HSE06@PBE predicts that rock-salt NaBr (space group Fm-3m) has a computed E_g (direct) of 5.321 eV. Experimentally, it has a band gap of 7.5 eV (NaCl structure). WC predicts that tetragonal NiMnSb (space group I-4m2) (remark: not the ground state) has a density of states within about 0.4 eV of the Fermi energy of 0.554 states/eV per atom and a highest spin moment of any atom of 3.868 μ_B. Experimentally, NiMnSb (F-43m) has an ordered moment of 3.79 μB (for Mn, 15 K, polarized neutron scattering). PBE gives hexagonal La2PtZnGe2 (space group P-6m2) a formation energy from the elements of -0.87 eV per atom. rigid-ion Morse (force field) predicts that ZrO2 (space group P42/nmc) (-0.5% uniaxial strain along [001]) (remark: doubtful) has a strain energy per atom of 0.578 meV per atom and a uniaxial stress σ (positive in tension) of -3.297 GPa. PBEsol predicts that orthorhombic Au2O3 (space group Fdd2) (+1.6% uniaxial strain along [001]) has a harmonic mean of the directional hole effective masses of 2.091 m_0, a strain energy per atom of 0.302 meV per atom and a uniaxial stress σ (positive in tension) of 0.697 GPa. PBE+D3 gives rhombohedral Sb2S3 (space group R-3m) (-1% biaxial strain in the (0001) plane) (remark: doubtful: it includes the strain energy of another functional's geometry) a strain energy per atom of 5.110 meV per atom. PBE+D4 gives K4LiGaF8 (space group C2/m) an effective mass of electrons of 0.78 m_0. MACE-MPA-0 (machine-learned potential) gives tetragonal Cu6PtGa (space group P4/mmm) (-3% biaxial strain in the (110) plane) an atomic volume of 12.5 Å^3/atom. PET-OMAD-S+D3(BJ) (machine-learned potential) gives orthorhombic Cd2Hg2Cl3I5 (space group Pmm2) (+2% biaxial strain in the (001) plane) (remark: doubtful: it relaxed to a cell whose proportions differ from the given one's by over 8%) a strain energy per atom of 0.843 meV per atom and a direction-averaged in-plane stress σ_ip (positive for tension) of 0.215 GPa. PBEsol gives MgZn3O4 (space group P3m1) (-1.2% biaxial strain in the (11-20) plane) an effective mass of electrons of 0.20 m_0. PBEsol gives RhCu2Al3 (space group Fmm2) (at 5 GPa) an atomic volume of 13.3 Å^3/atom. PBEsol predicts that tetragonal FeNiB2 (space group I-4m2) (-3.6% biaxial strain in the (001) plane) has a density of states within about 0.2 eV of the Fermi energy of 0.584 states/eV per atom, a degree of spin polarisation around E_F of -21.72 % and a highest spin moment of any atom of 1.221 μ_B.